Simulation summary

Ca-Cu compound Ca$_{2}$Cu [Pnma, No. 62], (001) face by optB88-vdW → electron work function 3.1 eV
Heusler ScCu$_{2}$In (110) by r2SCAN meta-GGA → electron work function 4.1 eV
SrPbLa₈Si₆O₂₆ [P3] by r2SCAN meta-GGA → modulus of rigidity 54 GPa, Young's modulus of elasticity 142 GPa
barium dititanate [Cmce, No. 64] by r2SCAN, harmonic → lowest Γ-point optical phonon frequency (r2SCAN, negative if imaginary) 51 1/cm, highest optical phonon frequency at the Gamma point calculated with r2SCAN without LO/TO splitting 894 1/cm, r2SCAN frequency of the softest cell-doubling mode (imaginary shown as negative) 30 1/cm, frequency of the leading phonon instability in r²SCAN (negative, 0 if no mode is unstable) 0 1/cm, ω$_{max}$ (r2SCAN) 894 1/cm, mean vibrational frequency from the r²SCAN functional 348 1/cm; vs lab value: BaTi2O5 (C2): highest zone-centre phonon 881.5 cm⁻¹ (confocal Raman)
CaLu2O4 [Pnma], interstitial B by r2SCAN meta-GGA → binding energy for single-B insertion -3.61 eV, ΔV on adding one B atom 11.7 Å3, change in total magnetic moment of the cell on adding one B atom 1 μ_B
praseodymium rhodium antimonide (Pr$_{4}$Rh$_{7}$Sb$_{6}$) [Im$\bar{3}$m, No. 229] by r2SCAN meta-GGA → ΔH$_{f}$ -0.9 eV per atom
potassium sodium titanium oxide (KNaTiO$_{3}$) [C2/c, No. 15] by r2SCAN meta-GGA → density 3.07 g cm⁻³, energy above the convex hull of competing phases -18 meV/atom, atomization energy per atom 5.20 eV per atom
Hf-Ru-Bi compound HfRuBi [F$\bar{4}$3m, No. 216] by r2SCAN meta-GGA → ΔH$_{f}$ -0.3 eV per atom
Mn$_{2}$O(PO$_{4}$) [C2/c, No. 15] by r2SCAN+U → ΔH$_{f}$ -2.3 eV per atom
gadolinium oxyorthosilicate (100) [P2$_{1}$/c, No. 14] by r2SCAN meta-GGA → E$_{surf}$ 0.8 J m⁻²
Ba$_{24}$W$_{7}$SeO$_{48}$ [Fm$\bar{3}$m, No. 225] by HSE06 hybrid DFT → theoretical band gap 4.1 eV
GdPdBi [F-43m] by r2SCAN meta-GGA → density 10.31 g cm⁻³, energy above the convex hull of competing phases -138 meV/atom, atomization energy per atom 4.49 eV per atom
Cs$_{2}$KZrOF$_{5}$ [I4mm, No. 107] by DD-r2SCANH with spin-orbit coupling → theoretical band gap 9.2 eV
DyPt₈P₂ [C2/m] by r2SCAN meta-GGA (remark: 4f moments left out) → magnetic moment 0.0 μ_B/atom
samarium cobalt silicide (SmCoSi$_{2}$) [Cmcm, No. 63] by r2SCAN meta-GGA (remark: 4f moments left out) → magnetic moment 0.0 μ_B/atom
radium yttrium oxide (Ra$_{5}$YO$_{6}$) [C2/m, No. 12] by r2SCAN meta-GGA → magnetic moment 0.0 μ_B/atom
Chevrel-phase YbMo$_{6}$S$_{8}$ by r2SCAN meta-GGA (remark: the magnetic order is undecided) → maximum atomic magnetic moment μ$_{max}$ 0.36 μ_B, saturation magnetic polarisation J$_{s}$ 0.02 T, abs((N_↑ − N_↓)/(N_↑ + N_↓)) at E$_{F}$ 42 %, min(E$_{non}$-FM) − E$_{FM}$ 2 meV per magnetic atom; vs lab value: ordered moment 1.7 μB (Chevrel phase, for Yb, on Yb3+ ions only, about half of the Yb, Mössbauer spectroscopy)
magnesium cadmium sulfide (Mg$_{2}$CdS$_{3}$) [Cc, No. 9] by r2SCAN+rVV10 → atomic volume 23 A^3/atom
α-PdBi2 [C2/m], (100) surface by RPBE → adsorption energy of atomic hydrogen at the GGA-RPBE level 0.57 eV, adsorption energy of atomic oxygen at the GGA-RPBE level 1.48 eV, hydrogen adsorption energy minus oxygen adsorption energy calculated with the RPBE functional -0.91 eV
As4S4 [C2/c] by r2SCAN+rVV10 → ΔH$_{f}$ -0.2 eV per atom; vs lab value: formation enthalpy -0.1745 eV/atom (298.15 K, fluorine bomb calorimetry)
cesium lutetium mercury telluride (CsLuHgTe$_{3}$) [Cmcm, No. 63] by r2SCAN+rVV10 → modulus of rigidity 15 GPa, Young's modulus of elasticity 38 GPa
MgO2 [Pa-3] by r2SCAN meta-GGA → theoretical minimum direct band gap 4.82 eV; vs lab value: MgO2 (Pa-3): optical gap 4.41 eV (nanostructure, UV-Vis absorption)
scandium titanium nitride (Sc$_{3}$TiN$_{4}$) [Cmmm, No. 65], (201) face by RPBE → adsorption energy of atomic hydrogen at the GGA-RPBE level 0.31 eV, adsorption energy of atomic nitrogen at the GGA-RPBE level 1.34 eV, hydrogen adsorption energy minus nitrogen adsorption energy calculated with the RPBE functional -1.032 eV
Co-Pd compound Co$_{6}$Pd$_{5}$ [P$\bar{1}$, No. 2] by r2SCAN meta-GGA → ΔH$_{f}$ 0.1 eV per atom